When TaPdTe4 (Cm) (+1% equibiaxial strain in (100)) is calculated with MGGAC, the mean density of states in a window of roughly ±0.2 eV centred on EF is 0.535 states/eV per atom.
We ran r2SCAN meta-GGA on RuPd4NiSi3 (Amm2) and found that its mean density of states in a window of roughly ±0.2 eV centred on EF is 0.452 states/eV per atom.
We ran TM on MgHfNbAg (P4mm) and found that its mean density of states in a window of roughly ±0.2 eV centred on EF is 0.698 states/eV per atom and its average band velocity magnitude at EF is 3.680 10⁵ m/s.
When AuGe4CdSb4 (P2) (under an applied pressure of 3 GPa) is calculated with DFT (PBEsol), the mean density of states in a window of roughly ±0.2 eV centred on EF is 0.415 states/eV per atom.
When TiNbV2N4 (P4/mmm) (+2% biaxial strain in the (110) plane, other dimensions held) is calculated with DFT (PBEsol), the mean density of states in a window of roughly ±0.2 eV centred on EF is 0.735 states/eV per atom, the ΔE vs. the undeformed cell is 17.01 meV per atom and the ⟨σ∥⟩ (tension positive) is 14.22 GPa.
When V5S2 (I4/mmm) is calculated with r2SCAN+SOC, the mean density of states in a window of roughly ±0.2 eV centred on EF is 0.730 states/eV per atom.
We ran r2SCAN meta-GGA on CoAu3Al4 (P-3m1) and found that its mean density of states in a window of roughly ±0.2 eV centred on EF is 0.472 states/eV per atom.
When Ta4RhFe3 (P4/mmm) (+1.5% [100]/[001] shear strain) is calculated with DFT (PBEsol), the mean density of states in a window of roughly ±0.2 eV centred on EF is 0.902 states/eV per atom, the electron spin polarization in an energy window around EF is 37.81 %, the max. atomic spin moment ms is 1.340 μB, the ΔE vs. the undeformed cell is 0.637 meV per atom and the τ_shear is 0.950 GPa.
When Pd2NiGe4 (R-3m) is calculated with HSE06 hybrid DFT, the mean density of states in a window of roughly ±0.2 eV centred on EF is 0.302 states/eV per atom.
When PtNiCu3Al5 (P4mm) is calculated with rev-vdW-DF2, the mean density of states in a window of roughly ±0.2 eV centred on EF is 0.227 states/eV per atom.
We ran DFT (PBEsol) on platinum difluoride (PtF2) (P4_2/mnm) (with the lattice vectors of NiF2) (remark: doubtful: a missing or small moment may come from starting with too little spin, or none) and found that its mean density of states in a window of roughly ±0.2 eV centred on EF is 0.581 states/eV per atom.
When Pd2CuAl (P4/mmm) is calculated with r2SCAN+rVV10, the mean density of states in a window of roughly ±0.2 eV centred on EF is 0.184 states/eV per atom and the average band velocity magnitude at EF is 7.139 10⁵ m/s.
When CrAg3 (I4/mmm) is calculated with DFT (PBEsol), the mean density of states in a window of roughly ±0.2 eV centred on EF is 0.371 states/eV per atom, the electron spin polarization in an energy window around EF is 11.64 % and the max. atomic spin moment ms is 3.691 μB.
We ran r2SCAN-L on Ag (Im-3m) (at 2.5 GPa) and found that its mean density of states in a window of roughly ±0.2 eV centred on EF is 0.279 states/eV per atom and its average band velocity magnitude at EF is 13.99 10⁵ m/s.
When silver gallium telluride (AgGaTe2) (I4/mcm) is calculated with DFT (PBEsol), the mean density of states in a window of roughly ±0.2 eV centred on EF is 0.183 states/eV per atom.
When MnFe2Co4Ni2 (P3m1) (on the lattice of MnFe2Co4Pd2) is calculated with DFT (PBEsol) (remark: doubtful), the mean density of states in a window of roughly ±0.2 eV centred on EF is 1.366 states/eV per atom, the electron spin polarization in an energy window around EF is -50.20 % and the max. atomic spin moment ms is 2.657 μB.
We ran DFT (PBEsol) on Ni3In (Pm-3m) (+1.8% shear strain between [110] and [001]) and found that its mean density of states in a window of roughly ±0.2 eV centred on EF is 1.037 states/eV per atom, its average band velocity magnitude at EF is 2.308 10⁵ m/s, its electron spin polarization in an energy window around EF is -45.99 %, its max. atomic spin moment ms is 0.256 μB, its ΔE vs. the undeformed cell is 1.283 meV per atom and its τ_shear is 1.938 GPa.
We ran DFT (PBEsol) on PtNi2Cd4 (R-3m) and found that its mean density of states in a window of roughly ±0.2 eV centred on EF is 0.434 states/eV per atom.
When MgTi2C (R-3m) (+1.8% [11-20]/[0001] shear strain) is calculated with v2-sregTM, the mean density of states in a window of roughly ±0.2 eV centred on EF is 0.531 states/eV per atom and the average band velocity magnitude at EF is 2.763 10⁵ m/s.
When Mo2WN (P6_3/mmc) is calculated with DFT-LDA, the mean density of states in a window of roughly ±0.2 eV centred on EF is 0.732 states/eV per atom.
We ran vdW-DF-cx on AlB2-type chromium diboride (+3% equibiaxial strain in (0001)) and found that its mean density of states in a window of roughly ±0.2 eV centred on EF is 0.837 states/eV per atom, its average band velocity magnitude at EF is 2.803 10⁵ m/s, its electron spin polarization in an energy window around EF is 38.58 % and its max. atomic spin moment ms is 0.286 μB. In experiments on CrB2 (P6/mmm), the ordered moment is 0.5 μB (for Cr, in a cycloidal order, by neutron scattering, on a very thin sample).
When NiMgAs (F-43m) (with the lattice vectors of NiZnAs) is calculated with r2SCAN meta-GGA, the mean density of states in a window of roughly ±0.2 eV centred on EF is 0.480 states/eV per atom, the average band velocity magnitude at EF is 6.228 10⁵ m/s, the shear modulus (VRH average) is 52.21 GPa, the VRH Young's modulus is 138.9 GPa, the stiffness matrix element C11 is 203.1 GPa and the stiffness matrix element C12 is 103.0 GPa.
When Hf2Ge (I4/mcm) (-1.5% uniaxial deformation along [110]) is calculated with vdW-DF3-opt1 (remark: doubtful), the mean density of states in a window of roughly ±0.2 eV centred on EF is 0.402 states/eV per atom.
We ran DFT (PBEsol) on SrCd2Sn2 (P21/m) (on the lattice of SrZn2Sn2) and found that its mean density of states in a window of roughly ±0.2 eV centred on EF is 0.183 states/eV per atom, its shear modulus (VRH average) is 26.19 GPa, its VRH Young's modulus is 71.66 GPa, its Poisson's ratio from the Hill-averaged bulk and shear moduli is 0.368, its longitudinal acoustic velocity (polycrystalline average) is 4.037 km s⁻¹ and its polycrystalline transverse sound velocity is 1.844 km s⁻¹.
We ran DFT (PBEsol) on ZrRuMnAl (F-43m) and found that its mean density of states in a window of roughly ±0.2 eV centred on EF is 1.098 states/eV per atom, its average band velocity magnitude at EF is 1.679 10⁵ m/s, its electron spin polarization in an energy window around EF is -90.62 %, its shear modulus (VRH average) is 80.45 GPa, its VRH Young's modulus is 209.2 GPa and its stiffness matrix element C11 is 256.2 GPa.
We ran DFT (PBEsol) on Ga3Al2N4P (R3m) (under an applied pressure of 9 GPa) and found that its mean density of states in a window of roughly ±0.2 eV centred on EF is 0.107 states/eV per atom.
When AlB2-type zirconium diboride (P6/mmm) (-2% uniaxial deformation along [0001]) is calculated with DFT-LDA, the mean density of states in a window of roughly ±0.2 eV centred on EF is 0.112 states/eV per atom, the ΔE vs. the undeformed cell is 5.593 meV per atom and the tension-positive uniaxial stress is -8.692 GPa.
We ran vdW-DF-cx on SrNiRuGe2 (I-4m2) (+1.6% biaxial strain in the (100) plane) and found that its mean density of states in a window of roughly ±0.2 eV centred on EF is 0.377 states/eV per atom.
When NbCoCu4 (F-43m) (+3% equibiaxial strain in (001)) is calculated with DFT (PBEsol) (remark: doubtful: the average over energy may be far from the value at the Fermi level itself, and can even change the other way), the mean density of states in a window of roughly ±0.2 eV centred on EF is 0.427 states/eV per atom.
When Pt2In (P6_3/mmc) (-2% equibiaxial strain in (0001)) is calculated with r2SCAN meta-GGA, the mean density of states in a window of roughly ±0.2 eV centred on EF is 0.237 states/eV per atom, the ΔE vs. the undeformed cell is 18.53 meV per atom and the ⟨σ∥⟩ (tension positive) is -9.078 GPa.
We ran optB86b-vdW on RbSnTe2 (I4/mcm) (with the lattice vectors of KSnTe2) and found that its mean density of states in a window of roughly ±0.2 eV centred on EF is 0.325 states/eV per atom.
We ran r2SCAN meta-GGA on NbWSe4 (Pm) and found that its mean density of states in a window of roughly ±0.2 eV centred on EF is 0.444 states/eV per atom.